Computed values

With r2SCAN, we obtain for Cu4Si [P213] a second-largest principal plasma energy ħω_p as a fraction of the largest of 1, a planar-surface α_s of 35 %, a luminous transmittance in daylight (10 nm film) of 17 %, a plasmonic figure of merit −ε′/ε″ at 633 nm of 0.23, a reflectivity R(λ = 633 nm) of 63 % and a polarization-dependent reflectance difference (633 nm) of 0 points.
With r2SCAN+U, we obtain for LiMnF₃ [R-3, #148] a net spin moment of 0.00 μ_B/atom.
With r2SCAN, from the Fermi surface, we obtain for cubic perovskite KBiO₃ a ⟨ω_p⟩ of 2.52 eV.
With HSE06, we obtain for BaCd₂As₂ [I4/mmm, #139] (carriers: both) a minimum vertical separation between the two highest valence bands near the VBM (HSE06) of 0.71 eV, an electron–hole directional contrast (HSE06) of 90.2 and a HSE06 mean effective mass m* of the heavier charge carrier of 0.30 m0.
Calculations on a (103) slab of TiNbRu₂ [P4/mmm, #123] with PBEsol yield a surface formation energy of 2.67 J/m^2.
With r2SCAN, we obtain for TiSnO₃ [P6₃22, #182] a bulk elastic modulus of 32 GPa. In the lab, TiSnO3 (R-3) shows a bulk modulus of 23 GPa (synchrotron powder diffraction in a diamond anvil cell to 19 GPa).
With r2SCAN, we obtain for LiSnBi₃ [R3m, #160] a net spin moment of 0.00 μ_B/atom.
With HSE06, we obtain for PHF₄ [P2₁/c, #14] a calculated band gap of 9.56 eV.
Calculations on a (20-23) slab of Sc₂MoTc₃ [P6₃/mmc, #194] with r2SCAN yield a surface formation energy of 2.50 J/m^2.
With r2SCAN, we obtain for Mg₂HgSe₃ [Imm2, #44] a net spin moment of 0.00 μ_B/atom.
With r2SCANh, we obtain for Lu₂GeO₅ [Pnnm, #58] a net spin moment of 0.00 μ_B/atom.
With r2SCAN, from the Fermi surface, we obtain for Al5Si3 [Imma] a ⟨ω_p⟩ of 5.80 eV.
Calculations on Cd₃Zn₁₇O₂₀ [Pm, #6] with r2SCAN yield a LTC in the direction of easiest heat flow at 300 K from the phonon Boltzmann equation at the r2SCAN level of 13.94 W/m·K.
Calculations on a (21-30) slab of Mg₂TeSe [P6₃/mmc, #194] with r2SCAN+rVV10 yield a surface formation energy of 0.61 J/m^2.
With r2SCAN, from the Fermi surface, we obtain for PrNi₄B [P6/mmm, #191] a ⟨ω_p⟩ of 3.45 eV.
With r2SCAN, we obtain for CoNi [I4₁/amd, #141] a net spin moment of 1.27 μ_B/atom. Experimentally, CoNi (Fm-3m) has a saturation moment per atom of 1.2 μB (extrapolated to 0 K and infinite field, magnetic induction).